First-principles data

vdW-DF-C09 gives LaSc2BO6 (R32) (on the lattice of LaIn2BO6) a calculated E_gap of 3.26 eV. PBE gives Mn3Sn (P63/mmc) (+0.5% biaxial strain in the (0001) plane) (remark: doubtful) a DOS within ~0.2 eV of EF of 0.796 states/eV per atom and a spin polarization near EF of -9.75 %. PBE+D3(BJ) gives TiMoS2Se2 (P3m1) an average volume per atom of 19.0 Å3/atom. PBEsol gives Gd2In (P6_3/mmc) a maximum spin magnetic moment on a single atom of 7.021 μB. PBEsol gives Li2BiNbO6 (R3) (-0.5% biaxial strain in the (0001) plane) a (0001) out-of-plane strain of 0.341 %. LDA gives Sc3AlGe (Pm-3m) an isotropic aggregate VP of 6.181 km/s, a polycrystalline transverse sound velocity of 3.575 km/s and a Debye temperature (elastic) of 411.0 K. PET-OMat-S (machine-learned potential) predicts that CoVSi4 (R-3m) has a Voigt–Reuss–Hill shear modulus of 64.94 GPa, a Hill Young's modulus EH of 169.0 GPa, a C11 of 196.8 GPa, a C12 of 123.3 GPa, a C13 of 91.36 GPa and a C33 of 274.1 GPa. HSE06@PBE gives Y3GaN4 (P3m1) (at 16 GPa) a calculated E_gap of 2.00 eV. In experiments on Ca2GeO4 (Pnma), the volume is 14.46 Å³/atom (295 K, diffraction). MACE-MPA-0 (machine-learned potential) predicts that Ca2GeO4 (P2_1/c) has an average volume per atom of 14.9 Å3/atom. PBE gives YScSi2O7 (C2/m) (C2 order with 67% unlike pairs) (remark: doubtful: it includes the strain energy of another functional's geometry) an energy per atom referenced to the C2-ordered phase with 100% unlike pairs of 0.621 meV/atom. SevenNet-0 (machine-learned potential) gives RuNiGe2 (P4/mmm) (+1.5% biaxial strain in the (001) plane) (remark: without LO-TO splitting) a highest-frequency Γ mode without LO–TO splitting of 194 cm⁻¹. PBE predicts that CuGaSSe (Cc) (+2.4% biaxial strain in the (100) plane, other dimensions held) has an E_strain of 11.24 meV/atom and an average in-plane normal stress (+ tensile, − compressive) of 3.455 GPa.